Computed values

With hybrid DFT (HSE06), we obtain for BiIn(BO3)2 (R-3) a volume per atom of 11.7 Å³ per atom.

With r2SCAN+rVV10, we obtain for NaLiAc₂O₂Te₂ (Pccm, #49) a volume per atom of 24.2 Å³ per atom.

Measurements on IrGe (Pnma) find a volume of 15.37 Å³/atom (diffraction). With DFT (r2SCAN), we obtain for IrGe (Pnma, #62) a volume per atom of 15.6 Å³ per atom.

Calculations on BaCaCuGaO₃S (P4/nmm, #129) with HSE06+D3 yield a volume per atom of 14.0 Å³ per atom.

In experiments on ScPt3 (Pm-3m), the volume is 15.50 Å³/atom (diffraction). With DFT (r2SCAN), we obtain for ScPt₃ (P6₃/mmc, #194) a volume per atom of 15.9 Å³ per atom.

Calculations on NaY₂ScAl₂Hf₂O₁₂ (I-42d, #122) with DFT (r2SCAN) yield a volume per atom of 12.4 Å³ per atom.

With DFT (r2SCAN), we obtain for TiTa₃Ni₂ (Fmm2, #42) a volume per atom of 15.2 Å³ per atom.

Calculations on Cu15TaNb4S20 (P-42m) with DFT (r2SCAN) yield a volume per atom of 20.2 Å³ per atom.

Calculations on Cu₂Ge₃O₈ (C2/m, #12) with r2SCAN+U+rVV10 yield a volume per atom of 10.2 Å³ per atom.

With DFT (r2SCAN), we obtain for LaRuOsSi₂ (Cmme, #67) a volume per atom of 17.9 Å³ per atom.

Calculations on W₃₁N₄₈ (C2, #5) with DFT (r2SCAN) yield a volume per atom of 11.0 Å³ per atom.

Calculations on YCu₂As₂ (P-3m1, #164) (spin-restricted) with r2SCAN+rVV10 yield a volume per atom of 18.3 Å³ per atom.

With r2SCAN+U, we obtain for Ca2HfTiO6 (R3) a volume per atom of 12.8 Å³ per atom.

With DFT (r2SCAN), we obtain for Ca27Po2S25 (Immm) a volume per atom of 23.9 Å³ per atom.

Calculations on Li₆SbAs (I4₁/amd, #141) with DFT (r2SCAN) yield a volume per atom of 15.9 Å³ per atom.

Calculations on Y₄Te₄I (I4/m, #87) with DFT (r2SCAN) yield a volume per atom of 32.0 Å³ per atom.

With r2SCAN+rVV10, we obtain for CsRb₅Mg₅Br₂Cl₁₄ (I4mm, #107) (spin-restricted) a volume per atom of 26.4 Å³ per atom.

Calculations on Ta2GaN (P63/mmc) with DFT (r2SCAN) yield a volume per atom of 13.6 Å³ per atom.

Calculations on YbNi₂As₂ (P4/nmm, #129) with DFT (r2SCAN) yield a volume per atom of 15.8 Å³ per atom.

With DFT (r2SCAN), we obtain for Gd₃Ir (Pnma, #62) a volume per atom of 28.1 Å³ per atom.

With r2SCANh, we obtain for Li2Sr3B26 (Cmmm) a volume per atom of 9.7 Å³ per atom.

Calculations on Ir₅Cd₂SiB₂ (P4/mbm, #127) with DFT (r2SCAN) yield a volume per atom of 13.2 Å³ per atom.

With hybrid DFT (HSE06), we obtain for La17GdCu6O36 (C2/m) a volume per atom of 14.7 Å³ per atom.

Calculations on YZn₃AlTi₃O₁₂ (R-3, #148) with DFT (r2SCAN) yield a volume per atom of 10.1 Å³ per atom.